Calculated properties

According to GGA-PBEsol, HfNiSi (F-43m) has a volume of 15.6 Å³/atom. According to PET-MAD-S 1.6 (machine-learned potential), Y3RuAl3Sn2 (P-62m) has a shear modulus (Hill average) of 52.69 GPa, a Young's modulus (Hill average) of 128.4 GPa, an elastic constant C11 of 121.9 GPa, an elastic constant C12 of 43.02 GPa, an elastic constant C13 of 49.26 GPa and an elastic constant C33 of 165.2 GPa. According to DFT-LDA, the (010) surface of Hf3Ti2In (Cmmm) (19.8 Å film) has a calculated band gap of 0.00 eV. According to HSE06 hybrid DFT, the (110) Li3SbO4 surface (P2/c) (thickness t = 7.6 Å) has an electron affinity of 2.39 eV. At the GGA-PBEsol level, a neutral Sr vacancy in Ba3SrAu4 (Im-3m) (32-atom cell, from the pure elements) shows a defect formation energy of 1.57 eV. According to r2SCAN+D3(BJ), a neutral Si vacancy (site 4 of 4) in SnSi7C8 (C2) (48-atom cell, from the pure elements) has a defect formation energy of 7.99 eV. According to rMS-RPBEl, Lu4PdAuCu2 (Pm) has a density of states within about 0.4 eV of the Fermi level of 0.642 states/eV per atom. According to GGA-PBEsol, Na2PbMnCl6 (R3) has a largest spin moment on one atom of 4.419 μB. According to GGA-PBEsol, a (100) thin film of HfVGa (thickness t ≈ 9 Å (ordered-cell indices)) has a lattice constant a of 3.678 Å, a lattice constant b of 7.251 Å, a mean distance to the nearest neighbour of 2.585 Å and a height between the outermost atoms of 7.529 Å. According to EV93, the (100) Ca3PdZn8 surface (C2/m) (thickness t = 4.4 Å) has a work function of 2.89 eV. According to HSE06 hybrid DFT, the (100) LaFeCoB2 surface (I-4m2) (thickness t = 7.3 Å) has a work function of 3.70 eV. At the r2SCAN+SOC level, neutral H in an interstitial position in W2TiMoS8 (Pmm2) (24-atom simulation cell) shows a density of states within about 0.4 eV of the Fermi level of 0.181 states/eV per atom. At the WC level, AgCu3 (C2/m) shows a density of states within about 0.4 eV of the Fermi level of 0.297 states/eV per atom. At the r2SCAN meta-GGA level, substitutional Cl on the O site (next to 1 Pd) in Sr2PdO4 (Pbam) (on 1 of 16 sublattice sites) shows a calculated gap between filled and empty levels of 0.000 eV. At the r2SCAN+rVV10 level, RuNi7 (Fm-3m) shows a density of states within about 0.4 eV of the Fermi level of 1.062 states/eV per atom, a spin polarisation near the Fermi level of -62.81 % and a largest spin moment on one atom of 1.548 μB. According to TASK, CaY6Se8 (Fm-3m) has a density of states within about 0.4 eV of the Fermi level of 0.231 states/eV per atom. According to GAM, BaCuO4 (P-1) (remark: doubtful) has a hole mass (harmonic mean over directions) of 2.682 m_e. Experiment gives bulk WO2Cl2 (Cc) a band gap of 2.8 eV (UV-vis diffuse reflectance). At the HSE06 hybrid DFT level, a freestanding sheet of WO2Cl2 (Cc) (number of layers: 2) shows a calculated band gap of 3.29 eV. At the GGA-PBEsol level, a neutral vacant Cu site in Ba3RuCu2O9 (P-3m1) (30-atom simulation cell) (remark: doubtful) shows a spin polarisation near the Fermi level of 17.69 % and a net spin moment of the cell of 1.673 μB. According to HSE06 hybrid DFT, the (11-20) Cd3Hg2S2Te3 surface (R3m) (thickness t = 6.6 Å) has a calculated band gap of 1.87 eV. At the HSE06 hybrid DFT level, the (001) Li3Ba2NbN4 surface (C2/c) (thickness t = 4.8 Å) shows a calculated band gap of 1.95 eV. At the r2SCAN meta-GGA level, substitutional Si on the Sb site in B2PSb (R3m) (on 1 of 7 sublattice sites) shows a calculated widest gap near the Fermi level of 0.440 eV and a calculated gap between filled and empty levels of 0.000 eV. According to r2SCAN meta-GGA, Co3Pd (P63/mmc) has an energy of formation of -0.01 eV/atom. At the r2SCAN+D3(BJ)-ATM+SOC level, a neutral Y-on-La antisite defect (site 1 of 3) in La5Y3S8 (R-3m) (32-atom host supercell, chemical potentials taken from the elemental phases) (remark: doubtful: it includes the strain energy of another functional's geometry) shows a defect formation energy of 0.19 eV.